Computed values

According to DFT-PBE, orthorhombic BiLiI$_4$ (Imma, no. 74) ((001) in-plane biaxial strain of +0.5%) has a strain-induced change in total energy of 0.079 meV/atom and a half-trace of the in-plane stress tensor (compression negative) of 0.081 GPa.

At the PW91 level, T-La2CuO4 (I4/mmm) shows a N(E) within ~0.2 eV of E$_F$ of 0.157 states/eV per atom.

According to DFT (LDA), cubic TaYBa$_2$O$_6$ (Fm$\bar{3}$m, no. 225) has a calculated min. direct gap of 3.363 eV. Experimentally, it has a band gap of 4.6 eV (powder, diffuse reflectance).

According to revPBE+D3(BJ), InAlPAs (P3m1) (-1.6% biaxial strain in the (0001) plane) has a lowest ω$_{opt}$(Γ) (< 0 if imaginary) of 61.16 1/cm.

At the PET-MAD-S 1.6 (machine-learned potential) level, tetragonal AlPbS$_2$F (P4/mmm, no. 123) shows a V/N of 17.6 A^3/atom.

At the DFT-PBEsol level, Pb2ZrTiO6 (P4/mbm) (remark: doubtful) shows an electron band mass of 0.69 m₀.

According to DFT-PBEsol, tetragonal HfZrO$_4$ (P4/mmm, no. 123) has an a-axis length of 3.574 angstrom, a c lattice constant of 5.054 angstrom, a density of 8.585 g/cm^3 and a mean NN distance of 2.186 angstrom.

According to PET-OMAD-S (machine-learned potential), Ruddlesden-Popper HfSr$_2$O$_4$ (I4/mmm, no. 139) (at 4 gigapascals) has an incompressibility of 147 GPa.

According to DFT-HSE06, tetragonal CuRbO (I4/mmm, no. 139) has a calculated bandgap energy of 2.82 eV.

At the PBE+D3(BJ) level, hexagonal MoWSe$_4$ (P$\bar{6}$m2, no. 187) ((0001) in-plane biaxial strain of -0.75%) shows an a-axis length of 3.255 angstrom, a c lattice constant of 12.80 angstrom, a density of 8.425 g/cm^3, a mean NN distance of 2.527 angstrom, a min. Se–1NN distance of 2.523 angstrom and a longest Se–neighbour distance in the first coordination sphere of 2.532 angstrom.

At the DFT-HSE06 level, AlFeBi2O6 (R3, no. 146) (+2.25% [1-100]/[0001] shear strain) (remark: doubtful: the step to a band edge, which was taken from another method's bands, may not hold here) shows a calculated bandgap energy of 3.20 eV.

At the MACE-MPA-0 (machine-learned potential) level, monoclinic W$_3$HfSi$_3$Ge (Pm, no. 6) (remark: without LO-TO splitting) shows a highest-frequency Γ mode without LO–TO splitting of 408 1/cm.

According to PBEsol+D3(BJ), tetragonal Pb$_2$Na$_2$Cl$_3$I$_3$ (P$\bar{4}$m2, no. 115) (at 2 gigapascals) has a calculated bandgap energy of 1.42 eV.

At the DFT-HSE06 level, InScN2 (P3m1) shows a calculated min. direct gap of 1.712 eV.

At the PET-OMAD-S (machine-learned potential) level, hexagonal LiCaAs (P$\bar{6}$2m, no. 189) shows an incompressibility of 46 GPa.

According to SevenNet-l3i5 (machine-learned potential), BiKF4 (Cmmm, orthorhombic) has a lowest ω$_{opt}$(Γ) (< 0 if imaginary) of 44.06 1/cm.

At the DFT-PBE level, hexagonal In$_2$ScP$_2$As (P$\bar{6}$m2, no. 187) (at 3 gigapascals) shows a N(E) within ~0.2 eV of E$_F$ of 0.184 states/eV per atom.

At the DFT-r2SCAN level, Ba3CoTa2O9 (C2/m) shows a net magnetic moment μ of 0.20 Bohr magnetons per atom. In experiments on Ba3CoTa2O9 (hexagonal (trigonal) triple perovskite, P-3m1), the saturation moment per atom is 0.1033 μB (powder, 2.1 K, magnetisation isotherm).

According to LAK, double perovskite MoNiBa$_2$O$_6$ (Fm$\bar{3}$m, no. 225) (at 4.5 gigapascals) has a largest local spin magnetic moment μ$_{spin}$ of 1.694 μB. Experimentally, MoNiBa2O6 (Fm-3m) has an ordered moment of 2.04 μB (for Ni, by neutron diffraction, on a powder).

At the GW (G0W0@PBE) level, cubic perovskite HfCaO$_3$ shows a calculated min. direct gap of 5.534 eV.

At the MACE-MPA-0 (machine-learned potential) level, tetragonal Ge$_2$Si (I$\bar{4}$m2, no. 119) ((001) in-plane biaxial strain of -1%) shows a lowest ω$_{opt}$(Γ) (< 0 if imaginary) of 91.58 1/cm.

According to PET-MAD-S 1.6 (machine-learned potential), MoSi2-type ZnTi$_2$ (remark: doubtful: it relaxed to a cell whose proportions differ from the given one's by over 8%) has an incompressibility of 108 GPa.

According to DFT-PBEsol, tetragonal Ir$_2$NbTa (P4/mmm, no. 123) has a formation energy of -0.57 eV/atom.

At the DFT-PBEsol level, hexagonal MoLa$_2$N$_2$O$_2$ (P$\bar{6}$m2, no. 187) (at 3 gigapascals) shows a N(E) within ~0.2 eV of E$_F$ of 0.303 states/eV per atom and a largest local spin magnetic moment μ$_{spin}$ of 0.777 μB.